Task: estimate the r²SCAN result for WMn (Pm-3m, cubic).
Answer: net magnetic moment μ 0.67 μB/atom

Q: What does r²SCAN give for TiFeBC (Cmcm, orthorhombic)?
A: The bulk modulus B_0 is 220 GPa.

Experimentally, KF (Fm-3m) has a band gap of 11.0 eV.
Q: What does r²SCAN+rVV10 give for potassium fluoride (Cmmm, orthorhombic) (no spin)?
A: The calculated VBM–CBM gap is 5.28 eV.

Q: What does r²SCAN give for RbCuC2 (P4_2/mmc, tetragonal)?
A: The ρ_calc is 2.88 g cm⁻³, the decomposition energy (negative if stable) is 264 meV/atom and the cohesive energy E_c is 4.74 eV atom⁻¹.

Q: What does r²SCAN+rVV10 give for RhBS2 (I-42d, tetragonal)?
A: The E_form is -0.24 eV atom⁻¹.

Q: What does r²SCAN give for Gd2HgSe4 (I-42d, tetragonal)?
A: The net magnetic moment μ is 0.00 μB/atom.

Task: estimate the r²SCAN+rVV10 result for BaMgTeSe (P6_3mc, hexagonal).
Answer: cell volume per atom 35.9 Å³ per atom

Task: estimate the HSE result for Ca2CoO4 (Pnma).
Answer: calculated VBM–CBM gap 3.28 eV

Q: What does r²SCAN give for Hf9Zr4Fe23 (P31m)?
A: The largest atomic magnetic moment is 2.61 μ_B, the saturation magnetisation μ_0M_s is 0.90 T, the spin polarization ratio at the Fermi energy (absolute value) is 3 % and the FM stabilisation energy against the most favourable competing order is 45 meV per magnetic atom.

Task: estimate the r²SCAN+rVV10 result for Na4TlCl5 (Cmcm).
Answer: ρ_calc 3.34 g cm⁻³ and cohesive energy E_c 3.28 eV atom⁻¹

Task: estimate the HSE result for Ac3ThPSe5 (Pmn2_1, orthorhombic).
Answer: calculated minimum direct energy gap 1.05 eV

In the lab, Fe0.5Ni0.5 (alloy, Fm-3m) shows a saturation moment per atom of 1.65 μB (magnetisation).
Q: What does r²SCAN give for FeNi (P4/nmm, tetragonal)?
A: The net magnetic moment μ is 1.78 μB/atom.

Q: What does HSE give for MgHf2CN2 (P-3m1, trigonal)?
A: The calculated VBM–CBM gap is 0.05 eV.

Q: What does r²SCAN give for Ba2Mn3FeGe4 (P42/nnm)?
A: The E_form is -0.41 eV atom⁻¹.

Q: What does r²SCAN+rVV10 give for LiNdSb2 (P4/nmm, tetragonal)?
A: The E_form is -1.01 eV atom⁻¹.

Q: What does spin-polarised G0W0 from r²SCAN (with PBEsol+U's spin-orbit coupling added) give for manganosite (manganese monoxide) (start: r²SCAN)?
A: The G0W0 quasiparticle band gap including spin-orbit coupling (r2SCAN starting point) is 2.76 eV, the conduction band edge spin splitting (r2SCAN+G0W0 with SOC) is 0.00 eV and the energy of the lowest unoccupied d level above the conduction band minimum (G0W0 on r2SCAN, with SOC) is 1.79 eV.

Q: What does GGA-PBE give for BaAuF (P4/nmm, tetragonal)?
A: The calculated minimum direct energy gap is 1.83 eV.

Task: estimate the r²SCANh result for Ba2CaPoO6 (Fm-3m, cubic).
Answer: cell volume per atom 15.7 Å³ per atom

Q: What does r²SCAN give for VB4N4 (P63/mmc)?
A: The largest atomic magnetic moment is 0.89 μ_B, the saturation magnetisation μ_0M_s is 0.00 T, the spin polarization ratio at the Fermi energy (absolute value) is 0.0 % and the FM stabilisation energy against the most favourable competing order is -38 meV per magnetic atom.

Q: What does DD-r²SCANH with spin-orbit coupling give for monazite-type strontium selenate?
A: The calculated VBM–CBM gap is 8.15 eV.

Q: What does r²SCAN+rVV10 give for Cs2TcMnAs2 (Pccm, orthorhombic)?
A: The largest atomic magnetic moment is 3.91 μ_B, the saturation magnetisation μ_0M_s is 0.00 T, the spin polarization ratio at the Fermi energy (absolute value) is 0.0 % and the FM stabilisation energy against the most favourable competing order is -11.8 meV per magnetic atom.

Q: What does r²SCAN give for GdHg3In4 (I4/mmm, tetragonal)?
A: The calculated VBM–CBM gap is 0.00 eV.

Q: What does r²SCAN give for KSrPd2Ge2 (P21)?
A: The ρ_calc is 5.37 g cm⁻³, the decomposition energy (negative if stable) is 72 meV/atom and the density of states at the Fermi energy is 0.56 per eV per atom.

Task: estimate the r²SCAN+U result for K2NiF4-type rubidium tetrafluoromanganate(II).
Answer: E_form -3.01 eV atom⁻¹